Calculated properties

DFT (PBEsol) gives substitutional arsenic on the germanium site (As_Ge) (next to 4 Si) in ordered Si₀.₅Ge₀.₅ (P3̄m1) (1 in 16) a unit cell dimension a of 3.929 Å, a cell parameter along the c axis of 12.82 Å, a mean dopant–neighbour distance over the 4 closest atoms of 2.441 Å and a lattice volume change on a per-atom basis of 0.089 %.
HSEsol gives the (112̄0) surface of ordered Mg₀.₅Cd₀.₅S (R3m) (8.1 Å film) an EA of 3.60 eV.
EAM (force field) predicts that Cu2 Fe4 Ni1 Pt1 (Amm2) has a speed of sound (shear waves, polycrystal) of 1.968 km s⁻¹ and an elastic Debye temperature θ_D of 290.8 K.
MACE-MPA-0 (machine-learned potential) gives the (101̄1) surface of Al1 Cu1 (R3̄m) (7.2 Å film) a specific surface energy of 0.95 J m⁻².
PET-MAD-S 1.6 (machine-learned potential) gives Al2 B3 In1 N6 (P31m) (remark: doubtful: the cell and its end members may not have kept one structure) an alloy formation enthalpy from the P3m1 parent compounds AlBN₂ and InBN₂ of 8.262 meV atom⁻¹.
r2SCAN meta-GGA gives substitutional titanium on the niobium site (Ti_Nb) in C1 N1 Nb2 (R3̄m) (12.5% Ti) a DOS within ~0.4 eV of E_F of 0.296 states/eV per atom.
DFT (PBE) gives substitutional arsenic on the antimony site (As_Sb) in gold diantimonide (AuSb₂) (Pa3̄) (1 in 16) a unit cell dimension a of 6.752 Å, a mean dopant–neighbour distance over the 4 closest atoms of 2.718 Å and a lattice volume change on a per-atom basis of -1.240 %.
DFT (PBE) predicts that the (101̄0) surface of wurtzite germanium carbide (P6₃mc) (11.3 Å film, hydrogen-capped) has a slab thickness between the outermost non-H nuclei of 9.341 Å and a closest contact distance among atoms other than hydrogen of 1.978 Å.
DFT (PBEsol) gives a slab cut parallel to the (101) plane of lithium magnesium nitride (LiMgN) (about 12 Å thick, with K for the outermost Li) an EA of 1.44 eV.
r2SCAN meta-GGA predicts that the (010) surface of Ge3 Li1 Sr2 (Pnnm) (5.9 Å film) has an electron work function of 2.38 eV.
DFT-LDA predicts that the (100) surface of ordered Si₁.₅Ge₀.₅C (I4̄m2) (9.8 Å film) has a DOS within ~0.2 eV of E_F of 0.139 states/eV per atom.
DFT (PBE) predicts that the (112̄0) surface of C1 Ge1 Si2 (P3m1) (3.4 Å film) has an IP of 4.75 eV.
DFT (PBEsol) predicts that Cd1 H2 Sn1 Sr1 (P3m1) (remark: doubtful) has a C44 of 29.89 GPa, an isotropic Poisson ratio (VRH) of 0.218, a longitudinal wave velocity of the polycrystalline aggregate of 3.710 km s⁻¹, a speed of sound (shear waves, polycrystal) of 2.227 km s⁻¹ and an elastic Debye temperature θ_D of 278.1 K.
DFT (PBEsol) gives a slab cut parallel to the (110) plane of Co1 Fe1 (about 10 Å thick, with Ti for the outermost Fe) a DOS within ~0.2 eV of E_F of 0.800 states/eV per atom, a DOS spin polarization near E_F of -10.86 % and a highest spin magnetic moment among all atomic sites of 2.739 Bohr magnetons.
DFT (PBEsol) gives orthorhombic Cu2GeSe3 (Imm2) a unit cell dimension a of 3.977 Å, a cell parameter along the b axis of 11.67 Å, a cell parameter along the c axis of 5.486 Å, a calculated density of 5.697 g cm⁻³, a mean distance to the closest neighbouring atom of 2.374 Å and a minimum atomic pair distance r_min of 2.367 Å. When it is measured, a = 5.589, c = 5.485 Å (298 K, on the paper's own axes) and the density is 5.57 g/cm³.
DFT (PBE) predicts that the (110) surface of zinc-blende aluminum nitride (4.7 Å film) has a specific surface energy of 2.30 J m⁻².
DFT (PBEsol) gives a neutral tantalum self-interstitial (Taᵢ) in tantalum(V) oxide (Ta₂O₅) (Pbam) (28-atom cell) a maximum atomic displacement in the host lattice of 0.604 Å.
WC predicts that the (111) surface of Rh (Fm-3m) (4.4 Å film) (remark: doubtful: it includes the strain energy of another functional's geometry) has a specific surface energy of 2.39 J m⁻².
DFT (PBE) gives the (100) surface of epsilon-Ag3Sn (Pmmn) (9.8 Å film) an electron work function of 4.37 eV.
DFT (PBE) gives B2 La1 Ru3 (P6/mmm) a unit cell dimension a of 5.603 Å and a cell parameter along the c axis of 3.027 Å. When it is measured, a = 5.605, c = 3.006 Å (diffraction).
DFT (PBE) gives phi-AgIn2 (I4/mcm) a heat of formation of -0.03 eV/atom.
DFT-LDA gives titanium monophosphide (TiP) (P6₃/mmc) a DOS within ~0.2 eV of E_F of 0.355 states/eV per atom.
non-SCC DFTB (tight binding) gives the (100) surface of SiC (C2/m) (19.9 Å film) a specific surface energy of 0.88 J m⁻². In the lab, SiC (hexagonal, P63mc) shows a mean surface energy of 3 J/m².
DFT (PBE) gives the (110) surface of lithia (Li₂O) (Fm3̄m) (8.2 Å film) a specific surface energy of 0.93 J m⁻².
rSCAN predicts that neutral interstitial hydrogen (Hᵢ) in I8 Mg1 Pb3 (P2/m) (24-atom cell, from the pure elements) (remark: doubtful: it includes the strain energy of another functional's geometry) has an E_f of 2.16 eV.
DFT-LDA gives the (100) surface of ordered Cd₀.₂Zn₀.₈Se (I4̄m2) (6.2 Å film) (remark: doubtful: it includes the strain energy of another functional's geometry) a specific surface energy of 0.52 J m⁻².
DFT (PBE) predicts that Al1 Ga3 In2 O12 Sc2 (R3) has a volume of 11.0 Å^3/atom.
optB86b-vdW gives SbVSe4 (P2/m) a net magnetic moment μ of 0.08 Bohr magnetons per atom.
DFT (PBE) predicts that the (11-20) surface of InGaPAs (R3m) (8.3 Å film) has a mean distance to the closest neighbouring atom of 2.440 Å, a film thickness (nucleus to nucleus) of 6.805 Å and a minimum atomic pair distance r_min of 2.344 Å.
PBE0 gives a neutral silicon vacancy (V_Si) in willemite-II silicon nitride (28-atom cell) a theoretical largest E_g near the Fermi energy of 3.139 eV, a theoretical gap between the highest occupied and lowest unoccupied levels of 2.169 eV, a net spin magnetisation per cell of 4 Bohr magnetons and a highest spin magnetic moment among all atomic sites of 0.523 Bohr magnetons. As measured, undoped Si3N4 (amorphous) has a band gap of 5.0 eV (298 K).
DFT (PBE) gives neutral antisite nitrogen on the zinc sublattice (N_Zn) in Mg3 N1 Zn1 (R3̄m) (40-atom cell) an average outward displacement of the defect's nearest neighbors of 0.041 Å and a maximum atomic displacement in the host lattice of 0.107 Å.
PW91 predicts that the (11-20) surface of alpha-LiAlO2 (R-3m) (12.7 Å film) has an EA of 2.33 eV.